| Crystal | Symmetry | System | Method | Result | expt. |
|---|---|---|---|---|---|
| HfN | P6_3/mmc | - | GGA-PBEsol | length of lattice vector a 3.128 angstrom; c-axis lattice parameter 5.391 angstrom; density 14.00 g/cm3; ⟨dNN⟩ 2.253 angstrom; minimum atomic pair distance r_min 2.253 angstrom | HfN (NaCl type, Fm-3m): density = 13.6 g/cm³ |
| Li2BiNbO6 | R-3 | Sn-on-Nb substitution, 1 in 4 | GGA-PBE | length of lattice vector a 5.291 angstrom; c-axis lattice parameter 14.48 angstrom; mean distance between the dopant and its 6 nearest neighbours 2.083 angstrom; ΔV/V (per-atom volumes) 0.948 % | - |
| K2PdCl6 | Fm-3m | O-on-Cl substitution, 1 in 24 | GGA-PBE | length of lattice vector a 9.915 angstrom; avg. dopant–NN distance 1.913 angstrom; ΔV/V (per-atom volumes) -1.098 % | - |
| CaCo2As2 | I4/mmm | - | GGA-PBE | length of lattice vector a 4.016 angstrom; c-axis lattice parameter 10.27 angstrom | c = 10.273 Å (ThCr2Si2-type collapsed tetragonal, x-ray diffraction) |
| Ga2NP | P3m1 | O-on-N substitution (site 1 of 2), 1 in 8 | r2SCAN meta-GGA | length of lattice vector a 3.552 angstrom; c-axis lattice parameter 11.55 angstrom; mean distance between the dopant and its 4 nearest neighbours 2.153 angstrom; ΔV/V (per-atom volumes) 1.179 % | - |
| SrPbTi2O6 | P4mm | - | GGA-PBE | length of lattice vector a 5.530 angstrom; c-axis lattice parameter 4.221 angstrom | - |
| NbMoN2 | Imm2 | - | GGA-PBEsol | length of lattice vector a 2.886 angstrom; cell parameter along the b axis 11.43 angstrom; c-axis lattice parameter 4.943 angstrom | - |
| CsLaSi4 | C222_1 | - | GGA-PBEsol | length of lattice vector a 9.252 angstrom; cell parameter along the b axis 9.627 angstrom; c-axis lattice parameter 6.438 angstrom; density 4.450 g/cm3; ⟨dNN⟩ 2.675 angstrom; minimum atomic pair distance r_min 2.371 angstrom | - |